Computed values

At the r2SCAN+rVV10 level, orthorhombic CsSiN2H in Cmce shows a theoretical lowest direct bandgap of 2.68 eV.
According to HSE06, 2H-AgCoO2 in P63/mmc has a theoretical lowest direct bandgap of 3.49 eV.
According to HSE06, orthorhombic Ba2ZnO3 in Immm has a theoretical lowest direct bandgap of 2.18 eV.
According to HSE06, orthorhombic SrCaMgAs2 in Cmc21 has a theoretical lowest direct bandgap of 1.85 eV.
At the HSE06 level, Ba2BiSbO6 in R-3 shows a theoretical lowest direct bandgap of 3.95 eV.
According to HSE06, tetragonal BiOCl has a theoretical lowest direct bandgap of 4.11 eV. When it is measured, the smallest direct gap is 3.5 eV (298 K, optical absorption).
At the HSE06 level, orthorhombic Li2PdO2 in Immm shows a theoretical lowest direct bandgap of 3.73 eV.
According to r2SCAN, MgHfN2 in R-3m has a theoretical lowest direct bandgap of 2.77 eV.
According to HSE06, rhombohedral AuTh2N2H in R3m has a theoretical lowest direct bandgap of 2.26 eV.
According to HSE06, trigonal NaBaAl4O6N in P31c has a theoretical lowest direct bandgap of 6.45 eV.
According to HSE06, rhombohedral NaLaSe2 in R-3m has a theoretical lowest direct bandgap of 3.41 eV.
At the r2SCAN level, tetragonal KCdPO4 in I-4 shows a theoretical lowest direct bandgap of 4.28 eV.
At the HSE06 level, triclinic Zn2GaSe3I in P1 shows a theoretical lowest direct bandgap of 2.55 eV.
According to r2SCAN, cubic KBF4 in F-43m has a theoretical lowest direct bandgap of 7.96 eV.
According to HSE06, hexagonal GaTe in P63/mmc has a theoretical lowest direct bandgap of 1.49 eV. Measurements on GaTe (P63/mmc) find a smallest direct gap of 1.45 eV (film, optical transmission).
According to r2SCAN, triclinic Li4MoO5 in P-1 has a theoretical lowest direct bandgap of 3.20 eV.
At the HSE06 level, tetragonal NbIO6 in P-421m shows a theoretical lowest direct bandgap of 3.18 eV.
According to r2SCAN, La6O8(O2) in Cm has a theoretical lowest direct bandgap of 4.04 eV.
According to r2SCAN, chalcopyrite MgSiAs2 has a theoretical lowest direct bandgap of 1.51 eV. Experiment gives it a band gap of 1.83 eV.
At the HSE06 level, Cu3Ta7O19 in P63/m shows a theoretical lowest direct bandgap of 2.63 eV.
According to HSE06, tetragonal RhTaO4 in I41md has a theoretical lowest direct bandgap of 2.77 eV.
At the HSE06 level, trigonal TlCu3S2 in P-3m1 shows a theoretical lowest direct bandgap of 1.71 eV.
According to r2SCAN+rVV10, tetragonal NdInTe4 in P4/nbm (remark: 4f levels left out) has a theoretical lowest direct bandgap of 0.96 eV.
According to r2SCAN, Sr2LaF7 in Imm2 has a theoretical lowest direct bandgap of 7.01 eV.